DFT results

With DFT-PBEsol, we obtain for InAu5Y4 (space group P4/mmm, no. 123) a calculated band gap of 0.0 eV. Calculations on a neutral O vacancy (site 2 of 2) in Zr4O (space group R-3) (30-atom cell) with DFT-r2SCAN yield a DOS within ~0.4 eV of E_F of 0.668 states/eV per atom. Calculations on a neutral vacancy on the gallium sublattice (4-fold site) in SnGa3Cu4Sr2 (space group P-4m2, no. 115) (30-site supercell, all Δμ = 0 relative to the elemental phases) with SOGGA (remark: doubtful: it includes the strain energy of another functional's geometry) yield a formation energy of 1.4 eV. Calculations on NaCrSe2 (space group R3m) with HSE03 yield a calculated band gap of 1.2 eV. With WC, we obtain for D024 Pt3Ti (remark: doubtful: the average over energy may be far from the value at the Fermi level itself, and can even change the other way) a DOS within ~0.4 eV of E_F of 0.567 states/eV per atom. Calculations on the (010) lithium ozonide surface (space group Imm2, no. 44) (7.5 Å thick layer) with DFT-HSE06 (remark: doubtful) yield an electron work function of 6.7 eV. With PBEsol+D3(BJ), we obtain for antimony on the arsenic site (site 2 of 2) in Ca8As5S (space group I-4, no. 82) (substitution level 1/10) a DOS within ~0.4 eV of E_F of 0.456 states/eV per atom. With DFT-r2SCAN, we obtain for the (11-20) NiRuWSi3 surface (space group R3m, no. 160) (7.8 Å thick layer) a DOS within ~0.2 eV of E_F of 0.413 states/eV per atom. With optB86b-vdW, we obtain for a neutral vacancy on the gallium sublattice in Al3GaP3Sb (space group P3m1, no. 156) (cell size N_atoms = 32) (remark: doubtful: the moment doesn't fit the electron count, so bands are partly filled on this k-mesh) a calculated largest energy gap near the Fermi level of 0.359 eV and a calculated energy separation between the highest filled and lowest empty states of 0.000 eV. With r²SCAN+rVV10, we obtain for PtCoLa2O6 (space group P21/c, no. 14) a max. atomic spin moment m_s of 2.550 μB. In experiments on it, the ordered moment is 2.8 μB (monoclinic double perovskite, for Co, 12 K, neutron powder diffraction). With DFT-r2SCAN, we obtain for the (11-20) Al3Pd4Hf surface (space group R-3m, no. 166) (11.0 Å thick layer) a surface energy γ of 1.4 J m⁻². Calculations on a neutral vanadium antisite on the magnesium site (site 2 of 3) in VMg6CaO8 (space group P4/mmm, no. 123) (cell size N_atoms = 32) with SCAN+rVV10 yield a total spin moment per cell of 9.001 μB and a max. atomic spin moment m_s of 2.612 μB.